Simulation summary

Task: estimate the HSE result for Ge6SnSi3C6 in Pm ((001) biaxial strain, ε = -1%).
Answer: computed minimum direct energy gap 0.974 eV, elastic strain energy 3.524 meV/atom and mean biaxial stress (tension positive) -3.963 GPa

Task: estimate the LDA (VWN) result for Mo2Mn in I4/mmm (on the lattice of Nb2Mn).
Answer: mean density of states in a window of roughly ±0.2 eV centred on E_F 1.341 states/eV per atom, mean Fermi speed 2.655 10⁵ m/s, spin polarization near E_F 50.25 % and max. atomic spin moment m_s 2.185 μ_B

Q: What does GGA-PBEsol give for Mg2GaVO6 in R3 (remark: without LO-TO splitting)?
A: The highest Γ-point phonon frequency is 748 cm⁻¹.

Q: What does HSE give for Sc2Te in P6_3mc?
A: The computed energy gap is 0.00 eV.

Q: What does DFT-LDA give for BiFeO3 in P4mm?
A: The max. atomic spin moment m_s is 3.695 μ_B.
When BiFeO3 (R3c) is measured, the ordered moment is 3.9 μB (for Fe, give or take 0.2, including the spin that spreads onto neighbouring oxygen, at 5 K, by inelastic neutron scattering, on a single crystal).

Task: estimate the SOGGA result for Co2NiCu in P2_1/m.
Answer: mean density of states in a window of roughly ±0.2 eV centred on E_F 1.046 states/eV per atom, spin polarization near E_F -67.99 % and max. atomic spin moment m_s 1.626 μ_B

Q: What does optB88-vdW give for CuCo2Sn2 in Pmma (+1.6% biaxial strain in the (100) plane)?
A: The net magnetic moment μ is 0.11 μ_B/atom.

Q: What does r²SCAN give for Cu2GePbP4 in I-4?
A: The volume per atom is 20.3 A^3/atom.

Task: estimate the PBEsol+SOC result for URuGa5 in P4/mmm.
Answer: net magnetic moment μ 0.00 μ_B/atom

Q: What does SevenNet-l3i5 (machine-learned potential) give for La2Lu2SiGeO in Cmcm?
A: The arithmetic mean of the Voigt and Reuss shear moduli is 33.73 GPa, the Young's modulus E in the Hill approximation is 90.43 GPa, the max. Γ phonon freq. (computed cell) is 327.8 cm⁻¹, the total-energy difference E − E(ordered I4mm) is 1.821 meV/atom, the Poisson's ratio from the Hill-averaged bulk and shear moduli is 0.341 and the longitudinal sound velocity v_l (polycrystalline) is 4.282 km s⁻¹.

Q: What does r²SCAN0 give for Mo2SSeTe2 in P3m1?
A: The computed minimum direct energy gap is 2.122 eV.

Q: What does PET-OMAD-S (machine-learned potential) give for Ba2SrWO6 in C2/m (+1.5% biaxial strain in the (010) plane)?
A: The volume per atom is 15.9 A^3/atom.

Task: estimate the GGA-PBEsol result for Be4ZnS5 in I-4m2.
Answer: volume per atom 15.1 A^3/atom

Q: What does rSCAN give for Hf5Zn3 in P4/mmm (-3% biaxial strain in the (001) plane)?
A: The computed energy gap is 0.00 eV.

Q: What does GGA-PBEsol give for NbMo in Pm-3m?
A: The mean density of states in a window of roughly ±0.2 eV centred on E_F is 0.565 states/eV per atom and the mean Fermi speed is 8.646 10⁵ m/s.

Task: estimate the r²SCAN result for TaCr2B4 in Immm (on the lattice of VCr2B4).
Answer: average distance from each atom to its closest neighbor 1.926 Å and ⟨d_NN⟩ (Ta site, 12-fold coordination) 2.314 Å

Task: estimate the GGA-PBEsol result for TaFe6Ga in P4/mmm (+1.5% uniaxial strain parallel to [001]).
Answer: net magnetic moment μ 1.42 μ_B/atom

Task: estimate the LAK result for cubic KNbO3 (at 12 gigapascals).
Answer: electron effective mass 0.42 mₑ

Q: What does B1WC give for Sr3Ca3HfO8 in C2/m?
A: The computed minimum direct energy gap is 5.337 eV.

Task: estimate the GGA-PBEsol result for FeIr4Al3 in P4/mmm.
Answer: ΔH_f -0.68 eV/atom

Task: estimate the PET-MAD-S 1.6 (machine-learned potential) result for TiWAlC in P-6m2 (-1% uniaxial strain parallel to [1-100]).
Answer: volume per atom 13.3 A^3/atom

Task: estimate the HSE result for RbPrSe2 in R-3m (at 1.5 gigapascals).
Answer: max. atomic spin moment m_s 1.984 μ_B

Task: estimate the DFT-LDA result for Li3MgRu4Zn4 in Cm (remark: doubtful: it includes the strain energy of another functional's geometry).
Answer: ΔH_f 0.06 eV/atom

Q: What does rev-vdW-DF2 give for VS2 in P-3m1?
A: The D_calc is 3.821 g cm⁻³, the average distance from each atom to its closest neighbor is 2.343 Å, the a is 3.166 Å, the c is 5.759 Å and the ⟨d_NN⟩ (V site, 6-fold coordination) is 2.343 Å.
Experiment gives it a = 3.23 Å.